Simulation summary

- tetragonal Cs8Po in #87: r2SCAN meta-GGA volume 101.8 Å³ per atom
- Ca4SnTe5 in R-3m: r2SCAN+rVV10 volume 32.1 Å³ per atom
- InTaOF4 in P4/mmm: HSE06 hybrid DFT volume 19.1 Å³ per atom
- monoclinic ordered Ga0.5Al0.5BO3 in #14: r2SCAN meta-GGA volume 8.1 Å³ per atom
- rhombohedral LiBeN (lithium beryllium nitride) in #160: vdW-DF3-opt2 volume 8.1 Å³ per atom [measured: LiBeN (P21/c): volume = 8.58 Å³/atom (diffraction)]
- rhombohedral ordered PtTe0.5Se0.5 in #160: r2SCAN meta-GGA volume 22.0 Å³ per atom
- monoclinic SrTa2Si4O14 in #7: r2SCAN meta-GGA volume 14.2 Å³ per atom
- BaHfTe3 in Pnma: r2SCANh volume 34.1 Å³ per atom
- tetragonal Hf3Au4Sn4 intermetallic in #121: r2SCAN meta-GGA volume 24.0 Å³ per atom
- HgTa2O6 in Pnma: r2SCAN meta-GGA volume 13.3 Å³ per atom
- cubic Na2PdSn intermetallic in #216: r2SCAN meta-GGA volume 20.0 Å³ per atom
- cubic Y2O3 in Ia-3: r2SCAN meta-GGA volume 14.9 Å³ per atom [measured: volume = 15.07 Å³/atom (298 K, diffraction)]
- orthorhombic CuB3SeS3 in #71: r2SCAN meta-GGA volume 14.8 Å³ per atom
- sulvanite Cu3NbTe4 in #215: r2SCANh volume 26.6 Å³ per atom
- cubic CsGaGe28P4 in #216: HSE06 hybrid DFT volume 25.4 Å³ per atom
- rhombohedral Li2Ni9Ga6Ge2 (lithium nickel gallium germanide) in #166: r2SCAN meta-GGA volume 13.2 Å³ per atom
- hexagonal Sn2WS2 (tin tungsten sulfide) in #187: vdW-DF-cx volume 22.3 Å³ per atom
- triclinic Ca9Hg11O20 (calcium mercury oxide) in #2: r2SCAN0 volume 21.6 Å³ per atom
- YAgCu4O8 in I-4: r2SCAN meta-GGA volume 10.8 Å³ per atom
- cubic Ba2AuAs (barium gold arsenide) in #225: r2SCAN+rVV10 volume 31.0 Å³ per atom
- K3TaS4 in R3m: r2SCAN+rVV10 volume 27.9 Å³ per atom [measured: K3TaS4 (Pnma): volume = 29.71 Å³/atom (293 K, diffraction)]
- hexagonal InWN2 (indium tungsten nitride) in #187: GGA-PBEsol volume 12.8 Å³ per atom
- monoclinic Ni3P2 (nickel phosphide) in #12: r2SCAN meta-GGA volume 11.7 Å³ per atom
- tetragonal LuOBr in #129: r2SCAN+rVV10 volume 19.4 Å³ per atom [measured: volume = 19.73 Å³/atom (293 K, diffraction)]
- monoclinic BaSr2Pt3H12 (barium strontium platinum hydride) in #15: r2SCAN+rVV10 volume 12.6 Å³ per atom
- tetragonal ordered Hg0.5Zn0.5As2 in #76: r2SCAN+rVV10 volume 24.8 Å³ per atom
- tetragonal YF2 (yttrium fluoride) in #139: r2SCAN meta-GGA volume 13.9 Å³ per atom
- rhombohedral LiIrSe2 (lithium iridium selenide) in #166: r2SCAN+rVV10 volume 18.3 Å³ per atom
- Sc2PtB3C3Bi in R3: r2SCAN meta-GGA volume 14.2 Å³ per atom
- orthorhombic V5MoGe2 (vanadium molybdenum germanide) in #38: r2SCAN meta-GGA volume 13.9 Å³ per atom
- tetragonal Li3Mn3Sn2 intermetallic in #99: r2SCAN meta-GGA volume 17.1 Å³ per atom
- monoclinic Li2LuScCO2 in #11: r2SCAN meta-GGA volume 11.0 Å³ per atom